Calculated properties

Formula	Space group	Case	Functional	Remark	Result	observed
hexagonal InYO3	P6_3cm	Tl substitutional on In (Tl_In), 1 in 6	DD-RSH-CAM	-	theoretical widest gap near the Fermi level 4.402 eV; theoretical gap between filled and empty levels 4.402 eV	undoped InYO3 (P63cm): band gap 3.8 eV (powder, diffuse reflectance edge)
V3S2	-	Ti substitutional on vanadium (Ti_V) (13-fold site) in a sheet, 16.7% Ti	DFT (LDA)	doubtful	work function 4.5 eV	-
Cu2VSe3S	Cm	-	HSE06+D3(BJ)	doubtful: it includes the strain energy of another functional's geometry	energy of formation -0.4 eV/atom	-
PdMnSrAs2(100) surface	I-4m2	8.3 Å film	DFT-HSE06	-	theoretical band gap 0.0 eV	-
InBiO3	R3c	-	r2SCAN+D3(BJ)	-	energy of formation -1.6 eV/atom	-
PuRh3	Pm-3m	neutral Pu-on-Rh antisite, 32-atom cell	vdW-DF2	-	density of states within about 0.4 eV of the Fermi level 1.771 states/eV per atom; spin polarisation near the Fermi level 59.50 %; net spin moment of the cell 33.44 μB; largest spin moment on one atom 4.621 μB	-
RhZrAs(10-10) surface	P-62m	17.2 Å film	DFT-HSE06	doubtful: the cell's symmetry or starting geometry may have kept it from a lower structure	density of states within about 0.2 eV of the Fermi level 0.352 states/eV per atom	-
Ga4Zn3Ba	P4/mmm	Pb substitutional on Ga (Pb_Ga), 1 in 16	DFT-HSE06	-	density of states within about 0.4 eV of the Fermi level 0.304 states/eV per atom	-
Ag9Cu	P2/m	-	optB86b-vdW	-	density of states within about 0.4 eV of the Fermi level 0.256 states/eV per atom	-
Cu6TaVTe8	P-4m2	neutral Ta-on-Te antisite (next to 3 Cu and 1 Ta), 32-atom cell, from the pure elements	DFT-HSE06	doubtful: it includes the strain energy of another functional's geometry	defect formation energy 5.6 eV	-
W3NbS4Te4	Pm	As substitutional on S (As_S) (site 2 of 4), 1 in 8	MGGAC	-	density of states within about 0.4 eV of the Fermi level 0.387 states/eV per atom	-
RaPbTeO6	P312	(11-20) surface, 5.5 Å film	DFT-r2SCAN	-	ionization energy 7.1 eV	-
LaLiGe2(001) surface	Pnma	10.8 Å film	DFT-PBEsol	-	work function 3.5 eV	-
Ba2Si(010) surface	Pnma	10.5 Å film	HSEsol	-	electron affinity 1.8 eV	-
Sc3Se2S2(001) surface	C2/m	12.8 Å film	mTASK	-	density of states within about 0.2 eV of the Fermi level 0.270 states/eV per atom	-
CoSn2	I4/mcm	As substituting for Co, 1 in 8	DFT-HSE06	doubtful: it includes the strain energy of another functional's geometry	substitution energy 1.6 eV	-